DFT results

According to r²SCAN, tetragonal Ti3C2F (P-4m2) ([100]–[001] shear strain: +2.25%) has a density of states within about 0.2 eV of the Fermi level of 0.745 states/eV per atom, an energy relative to the unstrained cell of 0.979 meV/atom and a shear stress of 1.189 GPa.

At the PET-OMAD-S (machine-learned potential) level, orthorhombic MgCl2 (Pnnm) shows a shear modulus (Hill average) of 20.26 GPa, a Young's modulus (Hill average) of 50.32 GPa, a Poisson's ratio (Hill average) of 0.242, a longitudinal speed of sound in a polycrystal of 4.915 km/s, a transverse speed of sound in a polycrystal of 2.867 km/s and an elastic Debye temperature of 341.1 K.

According to r²SCAN, SnSi5C4Ge2 (R3) has a volume of 14 Å³/atom.

At the PBEsol level, monoclinic HfO2 (P21/c) (at 9 GPa) shows a theoretical smallest direct gap of 4.467 eV. Experimentally, HfO2 (monoclinic, P21/c) at ambient pressure has a smallest direct gap of 5.61 eV (powder, 300 K, diffuse reflectance).

At the PBEsol level, Na2Mn2AsSb (P4mm) (-1.2% uniaxial strain along [110]) shows a volume of 21 Å³/atom.

At the PBE level, NbAs2 (I4/mmm) shows a density of states within about 0.2 eV of the Fermi level of 0.495 states/eV per atom and a mean Fermi velocity of 7.888 10⁵ m/s.

At the HSE06@PBE level, monoclinic Hg3K2Ge2S8 (C2) (+3% [100] uniaxial strain) shows a theoretical band gap of 2.4 eV. In the lab, unstrained Hg3K2Ge2S8 (C2) shows a band gap of 2.7 eV.

At the SevenNet-0 (machine-learned potential) level, rhombohedral Cr2ScCuSe6 (R3) shows a formation energy of -0.7 eV/atom.

According to PBE, rhombohedral ordered PTe0.5Se0.5 (R-3m) has a theoretical band gap of 0.0 eV.

According to LDA, rhombohedral ordered CdS0.6Se0.4 (R3m) has a volume of 26 Å³/atom.

At the SevenNet-0+D3(BJ) (machine-learned potential) level, wurtzite GaP (P63mc) (+1% uniaxial strain along [11-20]) (remark: without LO-TO splitting) shows a highest zone-center phonon frequency of 328 cm-1. Measurements on unstrained GaP (F-43m) find a highest zone-centre phonon of 366 cm⁻¹ (300 K, infrared reflectivity).

According to PBEsol, ScAlN2 (Cm) (-0.5% biaxial strain in the (010) plane) has a hole mass (harmonic mean over directions) of 2.894 m_e.

At the PET-OMat-S+D3(BJ) (machine-learned potential) level, orthorhombic ZnHg4S2Se3 (Imm2) (remark: without LO-TO splitting) shows a highest zone-center phonon frequency of 293 cm-1.

At the PBE level, ZrO2 (P42/nmc) (+3.38% shear strain between [110] and [001]) shows a mean electron effective mass of 0.82 m_e.

According to PBE+D3, rhombohedral BiSbTe3 (R3m) has a volume of 34 Å³/atom.

At the LDA level, cubic AlSc3Ge (Pm-3m) (remark: without LO-TO splitting) shows a highest zone-center phonon frequency of 395 cm-1.

According to PBE, a nanosheet of SnTiZrS6 has an electron affinity of 5.6 eV.

At the PBE level, monoclinic Ga2Cd3SiO8 (Cm) shows a theoretical smallest direct gap of 0.502 eV.

At the PET-OMat-S (machine-learned potential) level, corundum-type Ti2O3 (R-3c) (+1% biaxial strain in the (0001) plane) shows an energy relative to the unstrained cell of 1.591 meV/atom and a mean in-plane stress, positive in tension of 2.377 GPa.

According to PBEsol, rhombohedral Sc2O3 (R-3c) (ε = +2% along [0001], all other strain components zero) has a mean distance to the nearest neighbour of 2.070 Å, a shortest distance from Sc to its first shell of neighbours of 2.070 Å and a longest distance from Sc to its first shell of neighbours of 2.202 Å.

At the PBE level, trigonal ordered ZnSe0.5Te0.5 (P3m1) shows a volume of 27 Å³/atom.

At the PW91 level, cubic Sn3HfSe8 (Pm-3m) shows a density of states within about 0.4 eV of the Fermi level of 0.740 states/eV per atom.

According to PET-OMAD-S (machine-learned potential), ZnGeN2 (P3m1) (+1.6% uniaxial strain along [11-20]) has an energy relative to the unstrained cell of 1.943 meV/atom and a uniaxial stress, positive in tension of 3.296 GPa.

At the AM05 level, tetragonal NbBiSr2O6 (I4/m) shows a hole mass (harmonic mean over directions) of 0.425 m_e.